First-principles data

According to DFT-r2SCAN, Pt2SO (Fmmm) has a volume of 15.6 Å3/atom. According to HISS, Sr4GeTeI2 (P2/m) (uniaxially strained by -1.5% along [100]) has a volume of 38.7 Å3/atom. According to DFT-PBEsol, Sc4YAlN6 (Amm2) has a volume of 11.4 Å3/atom. According to DFT-PBEsol, half-Heusler MgPtSb has a volume of 20.6 Å3/atom. According to SevenNet-l3i5 (machine-learned potential), CaPdO3 (P6_322) has a volume of 14.2 Å3/atom. At the rVV10 level, Sb2Se3 (C2/m) shows a volume of 28.2 Å3/atom. As measured, Sb2Se3 (Pnma) has a volume of 26.92 Å³/atom (diffraction). At the r²SCAN+D3(BJ) level, LuAuO2 (P6_3/mmc) shows a volume of 15.5 Å3/atom. At the TM level, ZrTiHfN3 (Imm2) shows a volume of 11.1 Å3/atom. At the r²SCAN+D3(BJ)-ATM level, MgBe2ZnSeS3 (Cm) shows a volume of 18.1 Å3/atom. According to r²SCAN+SOC, CaHf2Ir2 (Fmmm) has a volume of 21.9 Å3/atom. At the AM05 level, LiCuZn2 (Immm) shows a volume of 12.2 Å3/atom. According to DFT-r2SCAN, Mg3Zn2S4Te (P1) has a volume of 23.1 Å3/atom. According to DFT (LDA), sulvanite Cu3NbTe4 has a volume of 24.1 Å3/atom. According to MS2, Li3PO4 (I-42m) has a volume of 9.4 Å3/atom. When Li3PO4 (Pnma) is measured, the volume is 9.83 Å³/atom (diffraction). According to PET-OMAD-S (machine-learned potential), AuGaS2 (R-3m) has a volume of 19.7 Å3/atom. At the DFT-PBEsol level, LaNbSi3 (P6_3/mmc) shows a volume of 19.0 Å3/atom.